First-principles data

Task: estimate the PET-OMAD-S (machine-learned potential) result for Be₂SnSiP₄ (I-4).
Answer: Hill shear modulus 52.36 GPa, Hill-averaged Young's modulus 129.9 GPa, elastic stiffness constant C11 134.4 GPa, elastic stiffness constant C12 57.23 GPa, elastic stiffness constant C13 58.33 GPa and elastic stiffness constant C33 132.8 GPa

Task: estimate the DFT (PBEsol) result for delafossite silver indium oxide.
Answer: Hill shear modulus 31.24 GPa, Hill-averaged Young's modulus 86.43 GPa, elastic stiffness constant C11 169.9 GPa, elastic stiffness constant C12 73.17 GPa and elastic stiffness constant C13 90.63 GPa

Task: estimate the SevenNet-l3i5 (machine-learned potential) result for PuAsTe (P4/nmm) (remark: doubtful: it relaxed to a cell whose proportions differ from the given one's by over 8%).
Answer: Hill shear modulus 29.04 GPa, Hill-averaged Young's modulus 76.39 GPa, elastic stiffness constant C11 111.4 GPa, elastic stiffness constant C12 67.54 GPa, elastic stiffness constant C13 36.82 GPa and elastic stiffness constant C33 117.4 GPa

Task: estimate the SevenNet-0 (machine-learned potential) result for RbSeO₂F (P2₁/m).
Answer: Hill shear modulus 6.49 GPa, Hill-averaged Young's modulus 16.15 GPa, VRH Poisson's ratio 0.243, polycrystalline longitudinal sound velocity 2.451 km s⁻¹, vt (polycrystal) 1.427 km s⁻¹ and Debye temperature from elastic constants 167.1 K

Task: estimate the PET-OMAD-S (machine-learned potential) result for NaScSe₂ (P6₃/mmc) (fixed NaScS₂ cell).
Answer: Hill shear modulus 30.87 GPa, Hill-averaged Young's modulus 81.74 GPa, elastic stiffness constant C11 122.1 GPa, elastic stiffness constant C12 56.68 GPa, elastic stiffness constant C13 61.13 GPa and elastic stiffness constant C33 97.42 GPa

Q: What does DFT (LDA) give for BaPbTe₂ (P4/mmm)?
A: The Hill shear modulus is 19.48 GPa, the Hill-averaged Young's modulus is 50.34 GPa, the elastic stiffness constant C11 is 69.43 GPa, the elastic stiffness constant C12 is 44.17 GPa and the elastic stiffness constant C13 is 8.84 GPa.

Q: What does MACE-MPA-0 (machine-learned potential) give for La₂PtNi₃ (R-3m)?
A: The Hill shear modulus is 29.09 GPa, the Hill-averaged Young's modulus is 79.85 GPa, the elastic stiffness constant C11 is 152.3 GPa, the elastic stiffness constant C12 is 84.76 GPa, the elastic stiffness constant C13 is 81.05 GPa and the elastic stiffness constant C33 is 141.3 GPa.

Task: estimate the MACE-MPA-0 (machine-learned potential) result for LaFeIrGa₂ (I-4m2) (remark: doubtful: it relaxed to a cell whose proportions differ from the given one's by over 8%).
Answer: Hill shear modulus 16.23 GPa, Hill-averaged Young's modulus 45.79 GPa, elastic stiffness constant C11 117.5 GPa, elastic stiffness constant C12 61.64 GPa, elastic stiffness constant C13 74.28 GPa and elastic stiffness constant C33 110.5 GPa

Task: estimate the MEAM (force field) result for MnCoNi₂ (Pmmm).
Answer: Hill shear modulus 72.23 GPa, Hill-averaged Young's modulus 191.4 GPa, VRH Poisson's ratio 0.325, polycrystalline longitudinal sound velocity 5.726 km s⁻¹, vt (polycrystal) 2.918 km s⁻¹ and Debye temperature from elastic constants 433.6 K

Task: estimate the MACE-MPA-0 (machine-learned potential) result for CoAu₇Si₂ (I4/mmm).
Answer: Hill shear modulus 23.48 GPa, Hill-averaged Young's modulus 66.03 GPa, elastic stiffness constant C11 140.5 GPa, elastic stiffness constant C12 97.63 GPa, elastic stiffness constant C13 107.9 GPa and elastic stiffness constant C33 151.2 GPa

Task: estimate the r2SCAN+rVV10 result for carbon dioxide (Cmce).
Answer: Hill shear modulus 5.83 GPa, Hill-averaged Young's modulus 14.96 GPa and VRH Poisson's ratio 0.284
As measured, CO2 (Pa-3) has a Poisson's ratio of 0.26 (80 K). As measured, CO2 (solid, Pa-3) has a Young's modulus of 13.12 GPa (80 K).

Task: estimate the PET-OMat-S (machine-learned potential) result for V2CrRh5 (Imm2).
Answer: Hill shear modulus 100.3 GPa, Hill-averaged Young's modulus 259.4 GPa, highest Γ-point phonon frequency of the simulation cell 268.7 cm^-1, configurational energy relative to the ordered Amm2 structure containing 100% unlike pairs 16.85 meV/atom, VRH Poisson's ratio 0.293 and polycrystalline longitudinal sound velocity 5.791 km s⁻¹

Task: estimate the MACE-MPA-0 (machine-learned potential) result for KLaZr₂O₆ (P4/mmm).
Answer: Hill shear modulus 79.35 GPa, Hill-averaged Young's modulus 205.0 GPa, elastic stiffness constant C11 291.8 GPa, elastic stiffness constant C12 82.64 GPa, elastic stiffness constant C13 99.58 GPa and elastic stiffness constant C33 334.2 GPa

Task: estimate the DFT (PBEsol) result for KYbSe2 (P63/mmc) (remark: 4f levels left out).
Answer: Hill shear modulus 25.93 GPa, Hill-averaged Young's modulus 64.33 GPa, elastic stiffness constant C11 80.14 GPa, elastic stiffness constant C12 25.78 GPa and elastic stiffness constant C13 22.24 GPa

Task: estimate the MACE-MPA-0 (machine-learned potential) result for MnCo₂In₃ (P4/mmm).
Answer: Hill shear modulus 40.74 GPa, Hill-averaged Young's modulus 108.1 GPa, elastic stiffness constant C11 126.8 GPa, elastic stiffness constant C12 87.53 GPa, elastic stiffness constant C13 94.94 GPa and elastic stiffness constant C33 131.4 GPa

Task: estimate the DFT (PBEsol) result for MnCoZrSi₂ (I-4m2).
Answer: Hill shear modulus 67.69 GPa, Hill-averaged Young's modulus 181.1 GPa, elastic stiffness constant C11 257.2 GPa, elastic stiffness constant C12 153.1 GPa, elastic stiffness constant C13 162.0 GPa and elastic stiffness constant C33 213.5 GPa

Q: What does MACE-MPA-0 (machine-learned potential) give for Mg₃ZnSe₃Te (Pmm2) (fixed Cd₃ZnSe₃Te cell)?
A: The Hill shear modulus is 18.11 GPa, the Hill-averaged Young's modulus is 45.69 GPa, the VRH Poisson's ratio is 0.262, the polycrystalline longitudinal sound velocity is 4.021 km s⁻¹, the vt (polycrystal) is 2.284 km s⁻¹ and the Debye temperature from elastic constants is 243.1 K.

Q: What does PET-OMAD-S (machine-learned potential) give for Cd₂Zn₂SSe₃ (P3m1)?
A: The Hill shear modulus is 19.99 GPa, the Hill-averaged Young's modulus is 53.76 GPa, the elastic stiffness constant C11 is 82.93 GPa, the elastic stiffness constant C12 is 44.86 GPa, the elastic stiffness constant C13 is 39.14 GPa and the elastic stiffness constant C33 is 108.2 GPa.

Task: estimate the DFT (r2SCAN) result for SrHOCl (C2/m).
Answer: Hill shear modulus 11.59 GPa, Hill-averaged Young's modulus 31.19 GPa, VRH Poisson's ratio 0.345, polycrystalline longitudinal sound velocity 3.971 km s⁻¹ and vt (polycrystal) 1.931 km s⁻¹

Q: What does PET-MAD-S 1.6 (machine-learned potential) give for Y2Pt6B (Fm-3m) (remark: doubtful: the cell is unstable against strain in DFT)?
A: The Hill shear modulus is 11.26 GPa, the Hill-averaged Young's modulus is 33.02 GPa, the elastic stiffness constant C11 is 236.8 GPa, the elastic stiffness constant C12 is 130.8 GPa, the elastic stiffness constant C44 is 0.59 GPa and the VRH Poisson's ratio is 0.467.

Task: estimate the SevenNet-0 (machine-learned potential) result for Pb₃CdSe₂Te₂ (R-3m).
Answer: Hill shear modulus 15.32 GPa, Hill-averaged Young's modulus 41.03 GPa, elastic stiffness constant C11 54.08 GPa, elastic stiffness constant C12 34.57 GPa, elastic stiffness constant C13 35.54 GPa and elastic stiffness constant C33 65.84 GPa

Task: estimate the PET-OMat-S (machine-learned potential) result for Gd₃In₅O₁₂ (Ia-3d).
Answer: Hill shear modulus 50.13 GPa, Hill-averaged Young's modulus 132.2 GPa, elastic stiffness constant C11 185.8 GPa, elastic stiffness constant C12 89.72 GPa, elastic stiffness constant C44 51.58 GPa and VRH Poisson's ratio 0.319

Q: What does SevenNet-l3i5 (machine-learned potential) give for ZrPdNi₂Si₄ (Pm)?
A: The Hill shear modulus is 50.12 GPa, the Hill-averaged Young's modulus is 135.2 GPa, the VRH Poisson's ratio is 0.349, the polycrystalline longitudinal sound velocity is 5.871 km s⁻¹, the vt (polycrystal) is 2.827 km s⁻¹ and the Debye temperature from elastic constants is 391.2 K.

Q: What does MACE-MPA-0 (machine-learned potential) give for Ni₃Fe₄ (I4/mmm)?
A: The Hill shear modulus is 50.33 GPa, the Hill-averaged Young's modulus is 138.0 GPa, the elastic stiffness constant C11 is 190.3 GPa, the elastic stiffness constant C12 is 176.1 GPa, the elastic stiffness constant C13 is 168.5 GPa and the elastic stiffness constant C33 is 201.3 GPa.

Q: What does hybrid DFT (HSE06) give for MoCuO₄ (Cmmm)?
A: The Hill shear modulus is 55.62 GPa, the Hill-averaged Young's modulus is 138.7 GPa, the maximum site-projected spin moment is 0.755 μB, the VRH Poisson's ratio is 0.247, the polycrystalline longitudinal sound velocity is 5.618 km s⁻¹ and the vt (polycrystal) is 3.256 km s⁻¹.

Q: What does PET-OMat-S (machine-learned potential) give for CoNi6AgAl8 (Cmmm)?
A: The Hill shear modulus is 66.11 GPa, the Hill-averaged Young's modulus is 172.9 GPa, the VRH Poisson's ratio is 0.308, the polycrystalline longitudinal sound velocity is 6.248 km s⁻¹, the vt (polycrystal) is 3.292 km s⁻¹ and the Debye temperature from elastic constants is 472.2 K.

Task: estimate the DFT (PBEsol) result for Cs₃RbOBr₂ (Immm).
Answer: Hill shear modulus 5.40 GPa, Hill-averaged Young's modulus 14.26 GPa, VRH Poisson's ratio 0.321, polycrystalline longitudinal sound velocity 2.285 km s⁻¹ and vt (polycrystal) 1.173 km s⁻¹

Task: estimate the MACE-MPA-0 (machine-learned potential) result for TaCo4Al3 (P4/mmm).
Answer: Hill shear modulus 93.57 GPa, Hill-averaged Young's modulus 241.9 GPa, elastic stiffness constant C11 299.2 GPa, elastic stiffness constant C12 130.8 GPa, elastic stiffness constant C13 147.6 GPa and elastic stiffness constant C33 298.5 GPa

Task: estimate the DFT (r2SCAN) result for La₂Zn₅Al₃ (P-4m2).
Answer: Hill shear modulus 42.88 GPa, Hill-averaged Young's modulus 108.2 GPa, elastic stiffness constant C11 134.9 GPa, elastic stiffness constant C12 33.64 GPa, elastic stiffness constant C13 58.45 GPa and elastic stiffness constant C33 110.4 GPa

Task: estimate the PET-OMAD-S+D3(BJ) (machine-learned potential) result for C₆H₂₁GaN₃P (Cc).
Answer: Hill shear modulus 3.48 GPa, Hill-averaged Young's modulus 9.04 GPa and VRH Poisson's ratio 0.299

Task: estimate the PET-OMat-S (machine-learned potential) result for Pd₆Ge₂Si (P-62m).
Answer: Hill shear modulus 44.22 GPa, Hill-averaged Young's modulus 121.2 GPa, elastic stiffness constant C11 213.9 GPa, elastic stiffness constant C12 132.4 GPa, elastic stiffness constant C13 139.6 GPa and elastic stiffness constant C33 161.9 GPa

Task: estimate the PET-OMat-S (machine-learned potential) result for ZrTiMoPd (P4mm).
Answer: Hill shear modulus 42.06 GPa, Hill-averaged Young's modulus 115.1 GPa, elastic stiffness constant C11 213.7 GPa, elastic stiffness constant C12 128.2 GPa, elastic stiffness constant C13 101.8 GPa and elastic stiffness constant C33 224.5 GPa